Simulation summary

Q: What does DFT (PBEsol) give for H4 Li4 O10 S1 Se1 (#1)?
A: The crystal density is 2.338 g/cm³, the average nearest-neighbor distance is 1.472 angstrom, the unit-cell parameter a is 4.862 angstrom, the lattice parameter b is 5.554 angstrom, the lattice parameter c is 8.322 angstrom and the average distance between Se and its 4 nearest neighbours is 1.656 angstrom.

Q: What does DFT (PBEsol) give for Bi1 Hf1 Sb5 Sr1 (#123)?
A: The crystal density is 8.432 g/cm³, the average nearest-neighbor distance is 3.213 angstrom, the unit-cell parameter a is 5.131 angstrom, the lattice parameter c is 8.109 angstrom, the average distance between Bi and its 8 nearest neighbours is 3.153 angstrom and the average distance between Sb and its 8 nearest neighbours is 3.297 angstrom.

Q: What does DFT-LDA give for La1 Se4 Y3 (#221)?
A: The crystal density is 6.319 g/cm³, the average nearest-neighbor distance is 2.872 angstrom, the unit-cell parameter a is 5.745 angstrom, the average distance between La and its 6 nearest neighbours is 2.872 angstrom and the average distance between Y and its 6 nearest neighbours is 2.872 angstrom.

Task: estimate the DFT (PBE) result for Cl1 F1 Rb2 (#127).
Answer: crystal density 3.227 g/cm³, average nearest-neighbor distance 2.925 angstrom, unit-cell parameter a 7.786 angstrom, lattice parameter c 3.827 angstrom and average distance between Cl and its 14 nearest neighbours 3.625 angstrom

Task: estimate the r2SCAN meta-GGA result for Co1 Hf6 Ni3 Si6 (#8).
Answer: crystal density 10.18 g/cm³, average nearest-neighbor distance 2.439 angstrom, unit-cell parameter a 9.867 angstrom, lattice parameter b 3.812 angstrom, lattice parameter c 12.79 angstrom and lattice angle β of the conventional cell 90.21 deg

Q: What does DFT (PBEsol) give for Au1 La2 Pt3 Si2 Sn2 (#5)?
A: The crystal density is 10.74 g/cm³, the average nearest-neighbor distance is 2.670 angstrom, the unit-cell parameter a is 6.269 angstrom, the lattice parameter b is 10.56 angstrom, the lattice parameter c is 6.331 angstrom and the lattice angle β of the conventional cell is 92.73 deg.

Task: estimate the r2SCAN meta-GGA result for HfZrTi2Si4Ge4 (P2).
Answer: crystal density 6.629 g/cm³, average nearest-neighbor distance 2.601 angstrom, unit-cell parameter a 6.185 angstrom, lattice parameter b 5.027 angstrom, lattice parameter c 6.192 angstrom and lattice angle β of the conventional cell 91.39 deg

Task: estimate the DFT (PBE) result for Ga2 In1 N9 Sc6 (#162).
Answer: crystal density 5.296 g/cm³, average nearest-neighbor distance 2.204 angstrom, unit-cell parameter a 5.535 angstrom, lattice parameter c 7.682 angstrom, average distance between Ga and its 6 nearest neighbours 2.206 angstrom and average distance between In and its 6 nearest neighbours 2.290 angstrom

Q: What does DFT (PBEsol) give for Cl8 Pd1 Pt1 Rb4 (#139)?
A: The crystal density is 3.479 g/cm³, the average nearest-neighbor distance is 2.593 angstrom, the unit-cell parameter a is 10.08 angstrom, the lattice parameter c is 8.707 angstrom, the average distance between Pt and its 4 nearest neighbours is 2.295 angstrom and the average distance between Pd and its 4 nearest neighbours is 2.295 angstrom.

Task: estimate the r2SCAN meta-GGA result for M-yttrium orthotantalate.
Answer: crystal density 7.535 g/cm³, average nearest-neighbor distance 1.960 angstrom, unit-cell parameter a 6.990 angstrom, lattice parameter b 10.97 angstrom, lattice parameter c 5.060 angstrom and lattice angle β of the conventional cell 130.6 deg
Measurements on YTaO4 (C2/c) find b = 10.922 Å (powder X-ray diffraction, on the paper's own axes). Measurements on YTaO4 (phase not stated) find a density of 7.5 g/cm³ (Nb-activated phosphor).

Task: estimate the DFT (PBE) result for ordered In0.375Ga0.125Al0.5P0.75As0.25 (#8).
Answer: crystal density 3.792 g/cm³, average nearest-neighbor distance 2.436 angstrom, unit-cell parameter a 14.01 angstrom, lattice parameter b 8.109 angstrom, lattice parameter c 8.090 angstrom and lattice angle β of the conventional cell 125.2 deg

Q: What does DFT (PBE) give for Ga2 In1 P3 (#36)?
A: The crystal density is 4.263 g/cm³, the average nearest-neighbor distance is 2.415 angstrom, the unit-cell parameter a is 11.96 angstrom, the lattice parameter b is 6.907 angstrom, the lattice parameter c is 6.550 angstrom and the average distance between Ga and its 4 nearest neighbours is 2.389 angstrom.

Q: What does DFT (PBEsol) give for Al3Ga5Te2Se2S4 (P1)?
A: The crystal density is 3.920 g/cm³, the average nearest-neighbor distance is 2.361 angstrom, the unit-cell parameter a is 6.959 angstrom, the lattice parameter b is 6.966 angstrom, the lattice parameter c is 10.02 angstrom and the average distance between Al and its 4 nearest neighbours is 2.404 angstrom.

Task: estimate the DFT (PBE) result for Au1 Pd1 (#221).
Answer: crystal density 15.11 g/cm³, average nearest-neighbor distance 2.787 angstrom, average distance between Au and its 8 nearest neighbours 2.787 angstrom and average distance between Pd and its 8 nearest neighbours 2.787 angstrom

Task: estimate the DFT (PBE) result for Ge4 Pb3 Sn1 (#38).
Answer: crystal density 6.564 g/cm³, average nearest-neighbor distance 2.745 angstrom, unit-cell parameter a 4.513 angstrom, lattice parameter b 9.033 angstrom, lattice parameter c 12.79 angstrom and average distance between Pb and its 4 nearest neighbours 2.780 angstrom

Task: estimate the DFT (PBEsol) result for Co6 Ge4 Si2 Ti1 (#187).
Answer: crystal density 7.903 g/cm³, average nearest-neighbor distance 2.384 angstrom, unit-cell parameter a 4.912 angstrom, lattice parameter c 7.525 angstrom, average distance between Ge and its 6 nearest neighbours 2.442 angstrom and average distance between Si and its 6 nearest neighbours 2.356 angstrom

Task: estimate the DFT (PBE) result for HfTiSi8C10 (Cm).
Answer: crystal density 4.211 g/cm³, average nearest-neighbor distance 1.910 angstrom, unit-cell parameter a 5.458 angstrom, lattice parameter b 16.05 angstrom, lattice parameter c 5.457 angstrom and lattice angle β of the conventional cell 109.5 deg

Task: estimate the DFT (PBEsol) result for Al1 Ga3 N6 Sc2 (#8).
Answer: crystal density 4.667 g/cm³, average nearest-neighbor distance 1.951 angstrom, unit-cell parameter a 16.97 angstrom, lattice parameter b 3.243 angstrom, lattice parameter c 5.615 angstrom and lattice angle β of the conventional cell 109.3 deg

Task: estimate the PBE+D3(BJ) result for Te11Se (C2).
Answer: crystal density 6.512 g/cm³, average nearest-neighbor distance 2.848 angstrom, unit-cell parameter a 14.87 angstrom, lattice parameter b 8.601 angstrom, lattice parameter c 5.911 angstrom and lattice angle β of the conventional cell 90.13 deg

Task: estimate the DFT (PBEsol) result for ordered Ta0.5Nb0.5AsSb0.25P0.75 (#8).
Answer: crystal density 8.393 g/cm³, average nearest-neighbor distance 2.569 angstrom, unit-cell parameter a 9.270 angstrom, lattice parameter b 3.349 angstrom, lattice parameter c 13.65 angstrom and lattice angle β of the conventional cell 97.51 deg

Task: estimate the DFT (PBE) result for ordered NiPt3Ge0.5Si1.5 (#6).
Answer: crystal density 13.67 g/cm³, average nearest-neighbor distance 2.394 angstrom, unit-cell parameter a 6.353 angstrom, lattice parameter b 3.633 angstrom, lattice parameter c 7.612 angstrom and lattice angle β of the conventional cell 92.16 deg

Task: estimate the DFT (PBEsol) result for Al1 Ga2 In3 N6 (#8).
Answer: crystal density 6.225 g/cm³, average nearest-neighbor distance 1.967 angstrom, unit-cell parameter a 5.774 angstrom, lattice parameter b 10.00 angstrom, lattice parameter c 5.824 angstrom and lattice angle β of the conventional cell 109.3 deg

Task: estimate the DFT (PBE) result for Ta3S2O2 (Pm).
Answer: crystal density 8.959 g/cm³, average nearest-neighbor distance 2.253 angstrom, unit-cell parameter a 9.020 angstrom, lattice parameter b 3.120 angstrom, lattice parameter c 9.194 angstrom and lattice angle β of the conventional cell 113.7 deg

Q: What does r2SCAN meta-GGA give for Al5 As3 Ga6 In1 Sb9 (#8)?
A: The crystal density is 4.928 g/cm³, the average nearest-neighbor distance is 2.588 angstrom, the unit-cell parameter a is 7.430 angstrom, the lattice parameter b is 12.87 angstrom, the lattice parameter c is 14.24 angstrom and the lattice angle β of the conventional cell is 100.0 deg.